Simulation summary

Compound, Symmetry, System, Theory, Result, measured
TiMoC2, P21/c, (121) surface, DFT-r2SCAN, surface energy 1.43 J/m², -
spinel CdAl2S4, Fd-3m, -, DFT-HSE06, calculated band gap 3.54 eV, "CdAl2S4 (I-4): band gap 3.82 eV (single crystal, 295 K, transmittance and reflectance)"
delafossite FeCuO₂, R-3m, -, r²SCAN+rVV10, energy of formation -1.25 eV per atom, formation enthalpy -512.9 kJ/mol (298 K)
Sn₂HfS₄(001), C2/m, -, r²SCAN+rVV10, surface energy 0.16 J/m², -
ZnMgSi₂P₄, P2₁, -, r²SCAN+rVV10, energy of formation -0.44 eV per atom, -
Be₄FeGe, F-43m, -, DFT-r2SCAN, shear modulus 107 GPa; Young's modulus 264 GPa, -
Al₂O₃, Cmc2₁, -, DFT-r2SCAN, bulk modulus 93 GPa, Al2O3 (R-3c): bulk modulus 254 GPa
NF₃(110), Pnma, -, r²SCAN+rVV10, surface energy 0.09 J/m², -